DFT results

r2SCAN predicts that the (100) face of B2 TaRu (half a plane of Ru termination above Ta) has a magnetic moment within the atomic spheres of the uppermost Ru atoms of 0.11 Bohr magnetons. HSE06 predicts that a random alloy of ZnSi<sub>0.5</sub>Ge<sub>0.5</sub>As<sub>2</sub> (I-42d, #122) has a bandgap to the lowest conduction state at the zone-edge wave vector (0.5, 0.5, 0) of 1.59 eV and a conduction band edge near k = (0.07, 0, 1) relative to the VBM of 1.79 eV. r2SCAN gives Zn migration by the interstitial mechanism in La2O3 (P-3m1) (hexagonal, charge 0) a migration energy in the (0 0 1) plane of 0.92 eV and an upper bound to the energy barrier for migration in three dimensions of 1.98 eV. r2SCAN with HSE06 band edges predicts that the Li<sub>Sr</sub> defect in hexagonal As1 Cu1 Sr1 (P6<sub>3</sub>/mmc, #194) (under the most favorable growth conditions for the defect) has a formation energy (charge 0, Fermi level at VBM) of 0.29 eV and a formation energy (charge -1, Fermi level at VBM) of 0.29 eV. r2SCAN gives the (110) face of orthorhombic ordered GeSe<sub>0.75</sub>S<sub>0.25</sub> (Pmn2<sub>1</sub>, #31) (Se termination above Ge) a surface formation energy of 0.14 J m-2. r2SCAN gives the (10-2) surface of K2Na2IrO4 (P21/c) (ending in K over Na, from the bulk band edges) an ionization potential (IP) of 2.03 eV. r2SCAN+U predicts that the (001) face of monoclinic Ni1 O6 Sr2 U1 (P2<sub>1</sub>/c, #14) (2 O termination above NiU and, on the other side, Sr<sub>2</sub>O<sub>2</sub> termination above 2 O) has an avg. surface energy γ<sub>s</sub> of 1.11 J m-2, an energy of filled surface states above the top of the valence band of 0.30 eV, an E<sub>CBM</sub> − E<sub>SS</sub> (lowest unoccupied surface state) of 0.31 eV and a mean direction-averaged surface stress (tensile positive) of 1.8 N/m. r2SCAN with HSE06 band edges gives interstitial O in Mg2Pt3O8 (C2/m) (remark: further charges may be stable) an acceptor level (0/-) above E<sub>v</sub> of 2.96 eV and an acceptor level (0/-) below E<sub>c</sub> of 0.08 eV. r2SCAN+rVV10 gives the (150) face of orthorhombic Bi2 O1 Sr3 (Cmcm, #63) (O termination above Bi) a direction-averaged surface stress (tensile positive) of 0.4 N/m. r2SCAN with HSE06 band edges predicts that the V<sub>Li</sub> defect in orthorhombic Al1 Li5 O4 (Pbca, #61) (8c position, (x, y, z) = (0.14, 0.1, 0.39)) (remark: further charges may be stable) has a full width at half maximum of the emission band at 300 K for electron capture at charge 0 of 0.76 eV. HSE06 gives the (112) face of tetragonal Hf3 O8 Si1 (I-42m, #121) (3 O termination above O and Hf<sub>3</sub>Si, from the bulk band edges) a conduction band minimum below the vacuum level of 3.07 eV. HSE06 gives F on Te's site in zinc-blende CdTe (F-43m) a spin magnetic moment in the +1 charge state of 0 Bohr magnetons and a spin magnetic moment in the -1 charge state of 0 Bohr magnetons. HSE06 gives Ta on Hf's site in HfO2 (Pca21) (remark: further charges may be stable) a 0–0 transition energy for hole capture starting from charge state 0 of 4.57 eV, a relaxation energy for hole capture in charge state 0 of 0.94 eV, a mean phonon energy ħω for hole capture at q = 0 of 77 meV, a Huang–Rhys factor S (lower bound, hole capture, q = 0) of 12.3, a classical hole capture barrier (q = 0) of 3.48 eV and a photoluminescence peak energy for radiative recombination of a valence-band hole with the defect in charge state 0 of 3.63 eV. r2SCAN with HSE06 band edges gives tetragonal As2 Zn1 (P4<sub>3</sub>2<sub>1</sub>2, #96) (remark: only lower bounds) a Fermi-level limit for hole doping measured upward from the top of the valence band of -0.28 eV and an n-type doping limit below the CBM of -0.07 eV. r2SCAN with HSE06 band edges gives the Mg<sub>Hg</sub> defect in tetragonal ordered Mg<sub>0.5</sub>Hg<sub>0.5</sub>SiP<sub>2</sub> (I-4, #82) (under the most favorable growth conditions for the defect) a defect formation energy with E<sub>F</sub> halfway between the VBM and CBM of -0.05 eV. r2SCAN+U+rVV10 gives monoclinic Cl2 Mn5 O12 Te4 (P2<sub>1</sub>/c, #14) a cell volume per atom of 15.5 Å^3/atom. Experimentally, it has a volume of 15.94 Å³/atom (293 K, diffraction). r2SCAN gives the (110) face of orthorhombic Ba2 O3 Pd1 (Immm, #71) (half a plane of O termination above Ba<sub>2</sub>PdO<sub>2</sub>) a direction-averaged surface stress (tensile positive) of 0.6 N/m. r2SCAN+rVV10 with HSE06 band edges gives As vacancy in Ba3Si2As4 (C2/c) (site 8f at 0.24 0.43 0.25, in the growth that favours it most) (remark: further charges may be stable) a formation energy (charge +3, Fermi level at VBM) of 0.65 eV, a formation energy (charge +2, Fermi level at VBM) of 0.85 eV, a formation energy (charge +1, Fermi level at VBM) of 1.01 eV and a formation energy (charge 0, Fermi level at VBM) of 2.32 eV. r2SCAN gives Sb on Sn's site next to a vacancy of O in rutile SnO2 (P42/mnm) a minimum energy found with respect to the nearest pair for charge +3 and defect–defect distance 3.61 Å of -0.42 eV, a minimum energy found with respect to the nearest pair for charge +3 and defect–defect distance 3.81 Å of -0.29 eV, a minimum energy found with respect to the nearest pair for charge +3 and defect–defect distance 4.26 Å of -0.51 eV, a minimum energy found with respect to the nearest pair for charge +3 and defect–defect distance 4.67 Å of -0.29 eV and a minimum energy found with respect to the nearest pair for charge +3 and defect–defect distance 4.83 Å of -0.49 eV. r2SCAN predicts that the (010) face of monoclinic Ir1 O6 Sr3 (P2<sub>1</sub>/c, #14) (O termination above O and SrO) has a magnetic moment within the atomic spheres of the uppermost Ir atoms of 1.01 Bohr magnetons. HSE06 gives the (100) face of krieselite (Al<sub>2</sub>GeO<sub>4</sub>F<sub>2</sub>) (half a plane of O<sub>2</sub>F<sub>4</sub> termination above 2 Al, from the bulk band edges) an ionization potential (IP) of 11.31 eV. r2SCAN gives the (110) face of Heusler SnPd2Dy (SnPd2Dy termination above SnPd2Dy) a surface relaxation Δz of the outer Dy atoms (relative to the slab center, outward positive) of 0.20 Å, a surface relaxation Δz of the outer Pd atoms (relative to the slab center, outward positive) of -0.14 Å and a surface relaxation Δz of the outer Sn atoms (relative to the slab center, outward positive) of 0.02 Å. r2SCAN predicts that the (100) face of orthorhombic P3 Pr1 Si1 (Pna2<sub>1</sub>, #33) (2 P termination above Si) has a surface formation energy of 0.72 J m-2. r2SCAN predicts that the (110) face of tetragonal ordered ZnSn<sub>0.5</sub>Ge<sub>0.5</sub>As<sub>2</sub> (I-4, #82) (ZnSnAs<sub>2</sub> termination above As, from the bulk band edges) has an ionization potential (IP) of 5.00 eV.